Crystal  Space group  System  Method  Remark  Result  measured
(110) Fe3Pd surface  Fm-3m  thickness t = 8.3 Å  SevenNet-l3i5 (machine-learned potential)  -  surface energy per unit area 1.8 J/m^2  -
(001) O2Ti-B surface  -  thickness t = 12.7 Å  DFT-LDA  -  EA 4.9 eV  O2Ti (phase not stated): electron affinity = 4.1 eV (from conduction band minimum versus vacuum)
AlGaN2  R3m  -  PET-OMat-S (machine-learned potential)  -  formation enthalpy -1.0 eV atom⁻¹  -
(010) GeN4Si2 surface  P2_1/m  thickness t = 7.4 Å  SCAN  doubtful: it includes the strain energy of another functional's geometry  surface energy per unit area 2.7 J/m^2  -
(10-10) 2H-AlP surface  -  thickness t = 13.5 Å  DFT-LDA  -  EA 4.1 eV  -
CsKPt4Se6  R3m  -  PET-MAD-S 1.6 (machine-learned potential)  -  polycrystalline shear wave velocity 1.380 km/s; Debye temperature from elastic wave velocities 151.2 K  -
(100) GeNiTi surface  Pnma  thickness t = 9.2 Å  DFT (PBE)  -  E_vac − E_F 2.8 eV  -
(010) HfO2 surface  P2_12_12  thickness t = 5.1 Å  DFT (PBEsol)  -  surface energy per unit area 2.5 J/m^2  -
(100) CSi3Sn2 surface  Imm2  thickness t = 11.2 Å  DFT (PBEsol)  -  average distance from each atom to its closest neighbor 2.141 angstrom; film thickness t from the outermost nuclear positions 10.14 angstrom; minimum interatomic distance 1.821 angstrom  -
HfZr2TaS8  -  sheet  DFT (PBEsol)  doubtful  density of states within about 0.4 eV of the Fermi energy 0.288 states/eV per atom  -
MnPS3  C2/m  sheet, 2 layers  rVV10  not the ground state  largest local magnetic moment (spin contribution) 4.261 Bohr magnetons  -
(11-20) Pb2SSe surface  R-3m  thickness t = 4.3 Å  DFT (PBE)  -  calculated E_g 1.7 eV  bulk PbS0.5Se0.5 (alloy, Fm-3m): band gap = 0.33 eV (300 K)
Mo2Si8VW  I-4m2  -  DFT-LDA  -  density of states within about 0.4 eV of the Fermi energy 0.261 states/eV per atom  -
BSb  F-43m  Va_Sb⁰, 32-site supercell, μ_B at the B-rich limit  DFT (PBE)  -  defect formation energy 5.9 eV  -
(11-20) GeSn surface  R-3m  film thickness: 8.6 Å, termination: H  DFT-LDA  -  ionization energy 4.6 eV  -
MoS8VW2  Pmm2  Al_W (site 2 of 2), substituted fraction x = 1/4  PBE+D3(BJ)  -  energy of substitution 2.3 eV  -